DFT results

formula & symmetry & functional & atomic volume [Å^3/atom] & expt. \\
\hline
ScMo2O6 & P21/c & HSE & 11.3 & - \\
Mn6Co5Al & Cmmm & r²SCAN & 12.1 & - \\
MoSTe & R3m, no. 160 & r²SCAN+rVV10 & 21.3 & - \\
Cu2NiSc8 & C2/m, no. 12 & r²SCAN & 20.1 & - \\
As4BeMgSi2 & I-4, no. 82 & r²SCAN+rVV10 & 21.0 & - \\
BaF6Si & F-43m, no. 216 & r²SCAN & 15.8 & BaF6Si (R-3m): volume = 13.08 Å³/atom (diffraction) \\
YAg8Ga7Te8S8 & P1 & HSEsol & 25.5 & - \\
Sb8Te9 & R-3m, no. 166 & r²SCAN+rVV10 & 32.7 & volume = 31.85 Å³/atom (293 K, diffraction) \\
Ca2GaSbO6 & P21/c & r²SCAN & 11.4 & - \\
BeHg4Se5 & I-4, no. 82 & r²SCAN+rVV10 & 26.0 & - \\
Ba11LaO16Sr4 & I4/mmm, no. 139 & r²SCAN0 & 19.8 & - \\
O11Sr4V4 & Pm, no. 6 & HSE & 12.4 & - \\